Task: estimate the MACE-MPA-0 (machine-learned potential) result for ordered In0.2Al0.8Sb (I-4m2, No. 119) (remark: without LO-TO splitting).
Answer: highest-frequency Γ mode without LO–TO splitting 289 cm^-1

Task: estimate the rVV10 result for GeP (P-3m1, No. 164) (remark: without LO-TO splitting).
Answer: highest-frequency Γ mode without LO–TO splitting 349 cm^-1
In experiments on GeP (C2/m), the highest zone-centre phonon is 375 cm⁻¹ (single crystal, polarised Raman).